[PBEsol] Ti₃Ni₃Al₂ [Pm], [001] axis strained uniaxially by -2%: lattice constant a = 5.092 Å, unit-cell edge length b = 4.196 Å, lattice parameter c = 5.192 Å, ρ = 5.893 g/cm3, average distance from each atom to its closest neighbor = 2.510 Å, min. Ti–1NN distance = 2.503 Å
[vdW-DF-cx] W₂MoO₉ [Cmmm], (010) in-plane biaxial strain of +2%, no out-of-plane cell relaxation: energy difference ΔE with respect to the unstrained lattice = 17.95 meV per atom, avg. in-plane stress (+ = tension) = 9.035 GPa
[HSE06] Ge4S5Se3, sheet (remark: doubtful: the step to a band edge, which was taken from another method's bands, may not hold here): computed minimum direct band gap = 0.643 eV
[r2SCAN] B1 CdTe: volume = 28.2 Å3/atom [lab value: CdTe (F-43m): volume = 34.01 Å³/atom (diffraction)]
[PBE] La₂GeSiO₇ [Cm] (remark: doubtful): hole eff. mass (directional harmonic avg.) = 3.151 m0
[LDA] WV₃Se₄Te₄ [P3m1]: computed band gap = 0.00 eV
[PBE] WSeTe, sheet, both in-plane lattice constants changed by +2.4%: energy difference ΔE with respect to the unstrained lattice = 13.92 meV per atom, mean in-plane 2D stress (positive = tensile) = 2.643 N/m
[PBEsol] CsTi₂P₂ [I4/mmm], in the CsMn₂P₂ lattice: computed band gap = 0.00 eV
[r2SCAN+rVV10] Mo₃ReS₄Se₄ [P3m1], (0001) in-plane biaxial strain of -2.25%, no out-of-plane cell relaxation: magnetization M = 0.07 μ_B/atom
[r2SCAN] ordered ZnTe₀.₂₅S₀.₂₅Se₀.₅ [P3m1], biaxially strained by +1% in the (0001) plane: strain perpendicular to the (0001) plane = -0.600 %
[GFN1-xTB (tight binding)] InGaPAs [R3m]: volume = 24.4 Å3/atom
[WC] TiNbSi₂ [Cmmm], biaxially strained by +1.2% in the (001) plane: average DOS within approximately ±0.2 eV of the Fermi level = 0.519 states/eV per atom
[PBE] CoP₃ [Im-3] (remark: doubtful): average DOS within approximately ±0.4 eV of the Fermi level = 0.056 states/eV per atom
[PBE] SiO₂ [P3₂21], at p = 9 GPa: lattice constant a = 4.696 Å, lattice parameter c = 5.280 Å, ρ = 2.968 g/cm3, average distance from each atom to its closest neighbor = 1.616 Å [lab value: SiO2 (P3121) at ambient pressure: a = 4.921, c = 5.416 Å (diffraction); SiO2 (β-quartz (low-temperature form, trigonal), P3121) at ambient pressure: density = 2.65 g/cm³ (293 K)]
[WC] TiNbCl₆ [Fm-3m], at p = 4 GPa: computed band gap = 0.00 eV
[PBEsol] Li₂TiWO₆ [P4/m] (remark: doubtful): conduction-band effective mass = 0.48 m0